When CaCrLi<sub>3</sub>N<sub>3</sub> (space group R-3, #148) is calculated with r2SCAN, the electron effective mass m* is 4.20 m_e.
We ran r2SCAN+rVV10 on GeHgSe<sub>4</sub>Tl<sub>2</sub> (space group I-42m, #121) and found that its m<sub>e</sub>* (∥ ab) is 0.28 m_e and its electron effective mass m<sub>e</sub>* along the c direction is 0.25 m_e.
We ran r2SCAN on Pd<sub>2</sub>SiYb (space group Pnma, #62) and found that its 400–700 nm absorption cross section per volume of a sphere in water in the small-particle limit is 18 μm²/μm³ and its 700–1350 nm absorption cross section per volume of a sphere in water in the small-particle limit is 6.2 μm²/μm³.
When Ba6PdAg5 (space group Cmmm) is calculated with r2SCAN, the plasma frequency is 4.03 eV, the Fermi velocity v<sub>F</sub> (rms) is 4.94 ×10⁵ m/s, the ρ<sub>0</sub> × λ is 16.2 ×10⁻¹⁶ Ω m², the lowest Drude plasma frequency is 3.91 eV, the ħω_p (max) is 4.17 eV and the ρλ product along the best axis is 15.1 ×10⁻¹⁶ Ω m².
When C<sub>5</sub>H<sub>9</sub>GdN<sub>2</sub>O<sub>8</sub> (space group C222<sub>1</sub>, #20) is calculated with r2SCAN+rVV10, the Neel temperature is 0.34 K, the T<sub>MFA</sub> is 0.52 K, the paramagnetic Curie–Weiss temperature is -0.68 K, the width of the magnon spectrum is 0.044 meV, the largest spin-wave velocity is 0.028 km s⁻¹ and the velocity of the slowest spin waves is 0.01 km s⁻¹.
We ran r2SCAN+rVV10 on BiInSn<sub>2</sub> (space group Pmmn, #59) and found that its formation energy from the elements is 0.05 eV atom⁻¹.
We ran r2SCAN on Al<sub>4</sub>Zn<sub>5</sub> (space group I4/mmm, #139) and found that its absorptive part of the interband relative permittivity at 0.5 eV is 116, its absorptive part of the interband relative permittivity at 0.75 eV is 28, its absorptive part of the interband relative permittivity at 1 eV is 11, its absorptive part of the interband relative permittivity at 1.25 eV is 6.6, its absorptive part of the interband relative permittivity at 1.5 eV is 5.5 and its absorptive part of the interband relative permittivity at 2 eV is 27.
When Ba<sub>3</sub>Cu<sub>2</sub>Ga<sub>2</sub> (space group C2/m, #12) is calculated with r2SCAN, the N(E<sub>F</sub>) is 0.62 per eV per atom.
When LaPd<sub>2</sub>Y<sub>3</sub> (space group Pmc2<sub>1</sub>, #26) is calculated with r2SCAN, the lightness (L*) is 77, the a* value is 2, the b* coordinate in CIELAB colour space is 11 and the CIELAB chroma is 11.
When stannite CdCu<sub>2</sub>GeS<sub>4</sub> is calculated with r2SCAN, the bulk/shear modulus ratio is 2.60, the longitudinal wave velocity is 5.03 km s⁻¹, the v<sub>t</sub> is 2.54 km s⁻¹, the average sound velocity is 2.85 km s⁻¹, the Debye temp. is 313 K and the κ<sub>L</sub>,min is 0.77 W/(m K).
When Al<sub>6</sub>HfSc<sub>5</sub> (space group Immm, #71) is calculated with r2SCAN, the Sc–Al nearest-neighbor distance is 2.89 Å and the Hf–Al nearest-neighbor distance is 2.91 Å.
We ran r2SCAN on N<sub>2</sub>Ti<sub>3</sub> (space group R-3c, #167) and found that its mean imaginary dielectric constant ε₂ due to interband transitions at wavelengths of 800 to 2500 nm is 34.
When CGaTi<sub>2</sub> (space group R3m, #160) is calculated with r2SCAN, the worst-axis ρ<sub>0λ</sub> is 124 ×10⁻¹⁶ Ω m².
We ran r2SCAN on BaCu<sub>2</sub>LiP<sub>2</sub> (space group P-3m1, #164) and found that its asymmetry parameter η of the Cu EFG tensor is 0.00, its magnitude of the Cu quadrupole coupling constant is 11.2 MHz, its highest zero-field quadrupole resonance frequency of the Cu nuclei is 5.59 MHz, its principal EFG component V<sub>zz</sub> at the P site is -0.63 ×10²¹ V/m² and its asymmetry parameter η of the P EFG tensor is 0.00.
When BPd<sub>3</sub> (space group Pnma, #62) is calculated with r2SCAN, the atomic volume is 12.7 Å^3/atom. When BPd3 (Pnma) is measured, the volume is 12.49 Å³/atom (diffraction).
We ran r2SCAN+U+rVV10 on ClI<sub>3</sub>Mn<sub>2</sub> (space group C2/m, #12) and found that its electron effective mass along b is 0.53 m_e and its out-of-plane (⊥ ab) electron effective mass m* is 30 m_e.
When CeBr₂Cl₂ (space group P2/c) is calculated with r2SCAN+rVV10, the Ce–Br nearest-neighbor distance is 2.65 Å and the Ce–Cl nearest-neighbor distance is 2.71 Å.
When Al<sub>5</sub>IrSc (space group P4/mmm, #123) is calculated with r2SCAN, the absorptive part of the interband relative permittivity at 0.5 eV is 30, the absorptive part of the interband relative permittivity at 0.75 eV is 25, the absorptive part of the interband relative permittivity at 1 eV is 19, the absorptive part of the interband relative permittivity at 1.25 eV is 22, the absorptive part of the interband relative permittivity at 1.5 eV is 25 and the absorptive part of the interband relative permittivity at 2 eV is 20.
When CuErSi (space group P6<sub>3</sub>/mmc, #194) is calculated with r2SCAN, the 11 component of the elastic stiffness tensor in Voigt notation is 230 GPa, the 12 component of the elastic stiffness tensor in Voigt notation is 61.5 GPa, the 13 component of the elastic stiffness tensor in Voigt notation is 72.6 GPa, the 33 component of the elastic stiffness tensor in Voigt notation is 117 GPa and the 44 component of the elastic stiffness tensor in Voigt notation is 67.0 GPa.
When ScTi2In (space group Cmcm) is calculated with r2SCAN, the n(In 5p) per atom summed over filled states is 2.9 and the occupied In 5p band centre relative to E<sub>F</sub> is -2.18 eV.
We ran r2SCAN on AlSiTm (space group Cmcm, #63) and found that its N(E<sub>F</sub>) is 0.27 per eV per atom.
When C<sub>12</sub>H<sub>12</sub>F<sub>6</sub>N<sub>4</sub>Si (space group P-1, #2) is calculated with r2SCAN+rVV10 shifted to the HSE06 gap, the refractive index in the long-wavelength limit is 1.73, the electronic contribution to the dielectric constant is 2.98, the refractive index at a wavelength of 589 nm is 1.77, the optical anisotropy Δn in the long-wavelength limit is 0.425, the Δn(589 nm) is 0.485 and the Abbe number (ν<sub>d</sub>) is 22.
We ran r2SCAN on shandite Rh3Sn2S2 (space group R-3m) and found that its n(S 3p) per atom summed over filled states is 4.4 and its occupied S 3p band centre relative to E<sub>F</sub> is -4.80 eV.
We ran r2SCAN on Al<sub>2</sub>CuIr<sub>2</sub>MnV<sub>2</sub> (space group P-4m2, #115) and found that its N(E<sub>F</sub>) with SOC is 0.43 per eV per atom and its cohesive energy E<sub>c</sub> including the spin-orbit interaction is 5.08 eV atom⁻¹.